First-principles data

When PdRhLa2B2N2 (space group P-4m2, no. 115) is calculated with DFT (r2SCAN), the computed band gap is 0.0 eV.

When Sn2Ru (I4/mcm) is measured, the volume is 19.37 Å³/atom (diffraction). When Sn2Ru (space group I4/mcm, no. 140) is calculated with DFT (r2SCAN), the volume is 20 Å³/atom.

When MoNb2O8 (space group Cmm2, no. 35) (ε_[010] = -1.2%, uniaxial) is calculated with WC, the volume is 14 Å³/atom.

When Sc2C (space group P-3m1, no. 164) (at a pressure of 16 GPa) is calculated with DFT (PBEsol), the density of states within about 0.2 eV of the Fermi level is 0.835 states/eV per atom and the mean Fermi velocity is 2.032 10⁵ m/s.

We ran MACE-MPA-0 (machine-learned potential) on GaVO3 (space group P6_3/mmc, no. 194) and found that its bulk modulus is 178 GPa.

Experiment gives SnO2 (P42/mnm) a volume of 11.92 Å³/atom (diffraction). We ran DFT (PBEsol) on rutile SnO2 (space group P42/mnm) and found that its volume is 12 Å³/atom.

When MnSiN2 (β-NaFeO2 type, Pna21) is measured, the density is 4.22 g/cm³ (directly measured, not X-ray). We ran DFT (r2SCAN) on MnSiN2 (space group R-3m) (remark: not the ground state) and found that its density is 4.585 g/cm³, its mean distance to the nearest neighbour is 1.808 Å, its lattice constant a is 2.873 Å, its lattice constant c is 16.88 Å and its mean distance from the Si site to its 2 nearest neighbours is 1.755 Å.

We ran EAM (force field) on Co8MoWTi2 (space group P3m1, no. 156) and found that its lowest optical phonon at the zone centre (negative if imaginary) is 56.75 cm⁻¹.

When Al3CoRu2 (space group P4/mmm, no. 123) is calculated with DFT (r2SCAN), the volume is 13 Å³/atom.

When ZnPd2Co (space group P4mm, no. 99) is calculated with AM05+SOC, the density of states within about 0.2 eV of the Fermi level is 0.830 states/eV per atom, the largest spin moment on one atom is 1.589 μB and the largest orbital moment on one atom, in size is 0.089 μB.

We ran PET-OMat-S (machine-learned potential) on C54 TiSi2 (space group Fddd, no. 70) (shear strain of +2.25% between the [100] and [001] directions) and found that its energy relative to the unstrained cell is 2.340 meV/atom and its shear stress is 2.326 GPa.

We ran DFT (PBEsol) on Ni9FeNb2 (space group P4/mmm, no. 123) (with the lattice vectors of Zr2FeNi9) and found that its density of states within about 0.4 eV of the Fermi level is 1.163 states/eV per atom, its spin polarisation near the Fermi level is -26.27 % and its largest spin moment on one atom is 3.029 μB.

We ran v2-sregTM on Co3W (space group Pm-3n, no. 223) (ferromagnetic) and found that its density of states within about 0.2 eV of the Fermi level is 0.753 states/eV per atom, its spin polarisation near the Fermi level is -74.13 % and its largest spin moment on one atom is 0.985 μB.

We ran revTPSS on IrCs2Cl4IBr (space group I4mm, no. 107) (remark: doubtful: the smearing may have much effect on the result) and found that its net magnetic moment is 0.1 μB/atom.

In experiments on C6H5N3OS (P21), the volume is 10.86 Å³/atom (diffraction). We ran PBEsol+D3(BJ) on C6H5N3OS (space group P2_1, no. 4) and found that its volume is 10 Å³/atom.

When wolframite-type MoMnO4 is calculated with SCAN, the computed band gap is 0.6 eV.

We ran SevenNet-0 (machine-learned potential) on Co3CuIn2 (space group P3m1) and found that its lowest optical phonon at the zone centre (negative if imaginary) is 48.40 cm⁻¹.

We ran DFT (PBEsol) on Ti2V2C3 (space group R3m) and found that its volume is 10 Å³/atom.

When Cd4Se3Te (space group Cm) is calculated with DFT (PBEsol), the mean electron effective mass is 0.05 m_e.

When CdBa4O5 (space group I4/m, no. 87) is calculated with hybrid DFT (HSE06) (remark: doubtful), the hole mass (harmonic mean over directions) is 2.061 m_e.

We ran DFT (r2SCAN) on Fe4La2AsPN2 (space group Amm2, no. 38) (ferromagnetic) and found that its net magnetic moment is 0.9 μB/atom.

When FeMnGe2 (space group P4/mmm, no. 123) is calculated with OFR2 (remark: doubtful), the density of states within about 0.2 eV of the Fermi level is 0.637 states/eV per atom, the mean Fermi velocity is 3.150 10⁵ m/s, the spin polarisation near the Fermi level is -41.96 % and the largest spin moment on one atom is 1.813 μB.

We ran SevenNet-0 (machine-learned potential) on BaSrScHfO6 (space group F-43m) (remark: without LO-TO splitting) and found that its highest zone-center phonon frequency is 723 cm-1.

We ran DFT (PBEsol) on SnC8Si3 (space group P3m1) and found that its volume is 10 Å³/atom.

We ran DFT (r2SCAN) on Ga4NAs3 (space group Cm) (at 2.5 GPa) and found that its density of states within about 0.2 eV of the Fermi level is 0.027 states/eV per atom.

We ran optB88-vdW on SnGe6Se3Te4 (space group R3m) and found that its computed band gap is 0.4 eV.

When BiPt16P (space group C2/m, no. 12) is calculated with DFT (PBEsol), the volume is 16 Å³/atom.

We ran WC on L12 Cu3Ag (space group Pm-3m) and found that its density of states within about 0.2 eV of the Fermi level is 0.308 states/eV per atom.

When GaScH4F2 (space group I4/mmm, no. 139) is calculated with B3PW91, the computed smallest direct gap is 4.151 eV.

We ran HSE06+D3(BJ) on In3Se4 (space group R-3m) (at 3 GPa) and found that its volume is 23 Å³/atom.

We ran DFT (r2SCAN) on CuNiCoW (space group Pmmm, no. 47) and found that its volume is 12 Å³/atom.

We ran PET-MAD-S 1.6 (machine-learned potential) on CuAg6 (space group C2/m, no. 12) and found that its formation energy is 0.1 eV/atom.